DFT results

When the (11-20) surface of GaAlAsSb (space group P3m1) (4.2 Å film) is calculated with hybrid DFT (HSE06), the calculated VBM–CBM gap is 2.27 eV.
We ran DFT (PBE) on the (11-20) surface of InAlN2 (space group P3m1) (8.3 Å film) and found that its EA is 4.24 eV.
We ran DFT (PBEsol) on the neutral N vacancy (V_N) (next to 6 In) in cubic NbIn3N4 (space group Pm-3m, #221) (32-site supercell) and found that its average outward displacement of the defect's nearest neighbors is -0.059 Å and its maximum host-atom displacement Δr_max is 0.414 Å.
When substitutional Sb on the Ge site (Sb_Ge) in rhombohedral GeSi7 (space group R3, #146) (on 1 of 4 sublattice sites) is calculated with DFT (PBEsol), the N(E) within ~0.4 eV of EF is 0.188 states/eV per atom.
We ran LAK on SiSn (space group F-43m) (remark: doubtful: it includes the strain energy of another functional's geometry) and found that its heat of formation is 0.20 eV per atom.
We ran DFT (PBEsol) on rhombohedral ZnCdC2O6 (space group R-3, #148) and found that its mean electronic dielectric constant ε∞ is 3.448.
We ran DFT (PBEsol) on hexagonal Y3Cu2 (space group P6_3/m, #176) and found that its unit cell dimension a is 7.491 Å, its lattice constant c is 4.745 Å, its mass density is 5.671 g/cm^3, its average nearest-neighbour interatomic distance is 2.759 Å and its mean nearest-neighbour (NN) distance of copper for a coordination number of 2 is 2.614 Å.
We ran DFT (r2SCAN) on the (11-20) hexagonal MgReN2 surface (space group P6_3/mmc, #194) (5.8-Å-thick slab) and found that its N(E) within ~0.2 eV of EF is 0.501 states/eV per atom.
We ran MACE-MPA-0 (machine-learned potential) on a neutral Hf vacancy in C49 HfSi2 (space group Cmcm) (30-atom cell, Hf-rich) and found that its E_f is 3.66 eV.
When the (010) orthorhombic TiW surface (space group Cmmm, #65) (9.1-Å-thick slab) is calculated with DFT (PBE), the N(E) within ~0.2 eV of EF is 1.487 states/eV per atom.
When orthorhombic GaAl3Sb3As (space group Amm2, #38) is calculated with DFT (r2SCAN), the mean nearest-neighbour (NN) distance of antimony for a coordination number of 4 is 2.652 Å.
We ran PBE+D4 on monoclinic SbPO4 (space group P2_1/m, #11) and found that its volume per atom is 13.6 Å3/atom.
We ran DFT (PBE) on the (10-10) wurtzite InAs surface (3.8-Å-thick slab) and found that its average nearest-neighbour interatomic distance is 2.642 Å, its height difference between the highest and lowest nuclei in the film is 2.055 Å and its smallest interatomic separation is 2.642 Å.
When monoclinic Al3GaP2As2 (space group Pm, #6) is calculated with LAK (remark: doubtful: it includes the strain energy of another functional's geometry), the ΔH_mix relative to Al2PAs (Pmc21) and Ga2PAs (Pmc21) is 0.786 meV/atom.
We ran PET-OMat-S (machine-learned potential) on the (11-20) surface of Ni2AsI (space group P-6m2) (3.7 Å film) and found that its surface energy γ is 0.16 J m-2.
We ran HSEsol on a (0001) slab of geikielite (MgTiO3) (9.4-Å-thick slab) and found that its calculated VBM–CBM gap is 3.71 eV. Experiment gives bulk MgTiO3 (R-3) a band gap of 3.7 eV (298 K).
When monoclinic Ti3CN2 (space group P2_1/m, #11) is calculated with DFT (PBEsol), the N(E) within ~0.4 eV of EF is 0.351 states/eV per atom.
When tetragonal WSi2 is calculated with DFT (r2SCAN), the N(E) within ~0.4 eV of EF is 0.102 states/eV per atom.
When Ti2WAl9 (space group P4/mmm) is calculated with DFT (PBEsol), the unit cell dimension a is 3.960 Å and the lattice constant c is 11.70 Å.
We ran MACE-MPA-0 (machine-learned potential) on the (001) cubic MgO surface (space group Fm-3m, #225) (4.3-Å-thick slab) and found that its surface energy γ is 0.73 J m-2. Experimentally, it has a surface energy of 1.15 J/m² (rock-salt, (001) face).
When substitutional Au on the Pt site (Au_Pt) in CuAu-type NiPt (on 1 of 16 sublattice sites) is calculated with DFT (PBEsol), the unit cell dimension a is 2.687 Å, the lattice constant c is 3.568 Å, the mean dopant-site bond length (CN = 12) is 2.657 Å and the change in average atomic volume is 0.402 %.
We ran DFT (PBE) on triclinic Ga10AlInP10As2 (space group P1, #1) (remark: doubtful: it includes the strain energy of another functional's geometry) and found that its ΔH_mix relative to Ga5AlP5As (Cm) and Ga5InP5As (Cm) is -0.469 meV/atom.
We ran DFT (PBE) on an isolated sheet of In4Te2SeS and found that its mean 2D Young's modulus is 42.54 N/m.
When the (11-20) surface of FeMnSSe (space group R3m) (5.2 Å film) is calculated with SevenNet-l3i5 (machine-learned potential), the surface energy γ is 0.30 J m-2.
We ran DFT (PBE) on beta-FeB (space group Pnma) and found that its unit cell dimension a is 5.439 Å, its cell length b is 2.949 Å, its lattice constant c is 4.004 Å, its mass density is 6.894 g/cm^3, its average nearest-neighbour interatomic distance is 1.968 Å and its smallest interatomic separation is 1.792 Å. When it is measured, a = 5.51, b = 2.95, c = 4.06 Å (powder, room-temperature XRD, on the paper's own axes) and the density is 6.71 g/cm³ (X-ray density).
When CdHgZn3S5 (space group R3m) is calculated with DFT (PBEsol), the orientationally averaged effective hole mass (harmonic average) is 0.334 mₑ, the G_Hill is 22.89 GPa, the Hill-averaged Young's modulus is 61.87 GPa, the second-order elastic constant C11 is 104.1 GPa and the second-order elastic constant C12 is 48.47 GPa.
When substitutional Hf on the Zr site (Hf_Zr) in D019 ZrNi3 (space group P6_3/mmc, #194) (doped with 25% hafnium) is calculated with DFT (r2SCAN), the N(E) within ~0.4 eV of EF is 0.330 states/eV per atom.
We ran optB86b-vdW on B substituting for Ge (site 1 of 2) in Ge (space group P43212) (1 in 24) and found that its calculated widest band gap in the vicinity of the Fermi level is 0.272 eV and its calculated energy of the lowest unoccupied state relative to the highest occupied state is 0.000 eV.
When a neutral Ti vacancy in rutile TiO2 (space group P42/mnm) (under -1% of biaxial strain in the (001) plane, 48-atom cell) is calculated with DFT (LDA) (remark: doubtful), the total spin magnetic moment of the cell is 0.359 μB and the largest single-site spin moment (m_max) is 0.041 μB.
We ran r2SCAN+D3(BJ) on the (010) monoclinic GeSn2N4 surface (space group P2_1/m, #11) (6.6-Å-thick slab) (remark: doubtful: it includes the strain energy of another functional's geometry) and found that its surface energy γ is 1.89 J m-2.
When monoclinic Si3CGe2 (space group Cm, #8) is calculated with DFT (r2SCAN), the N(E) within ~0.4 eV of EF is 0.069 states/eV per atom.
When triclinic SnTiSiO6 (space group P1, #1) is calculated with DFT (PBEsol) (remark: doubtful: it includes the strain energy of another functional's geometry), the heat of formation is -2.38 eV per atom.